According to RPBE, PdTe2 in P-3m1 (-2.4% biaxial strain in the (0001) plane) has a calculated energy band gap of 0.00 eV. When unstrained PdTe2 (P-3m1) is measured, the band gap is 0 eV (a metal, no gap).
At the PBE level, Al2SbAs in P-4m2, No. 115 shows a B_0 of 57 GPa.
At the PBEsol level, CuAu-type GaInP2 ((001) plane strained biaxially by +1%) shows a calculated energy band gap of 0.85 eV. Experimentally, unstrained GaInP2 (alloy, F-43m) has a band gap of 1.9 eV (295 K).
According to PET-OMAD-S (machine-learned potential), CuBa2O2Br in R-3m, No. 166 has a B_0 of 43 GPa.
At the LDA level, AlY2ScN4 in Cmmm, No. 65 shows a softest optical mode frequency at q = 0 (negative if unstable) of -223.6 cm^-1.
At the mBJ level, Zn2HgSSe2 in I-4m2, No. 119 shows a directional harmonic mean hole mass ⟨1/m_h*⟩⁻¹ of 0.391 m0.
According to PET-MAD-S 1.6+D3(BJ) (machine-learned potential), KNO3 (potassium nitrate) in R3m, No. 160 has a V/N of 14.4 Å^3/atom. When it is measured, the volume is 15.53 Å³/atom (298 K, diffraction).
At the PBEsol level, delafossite AgInO2 in R-3m (remark: without LO-TO splitting) shows a highest Γ-point phonon frequency of 601 cm^-1. When AgInO2 (R-3m) is measured, the highest zone-centre phonon is 614 cm⁻¹ (3-layer polytype, powder, Raman).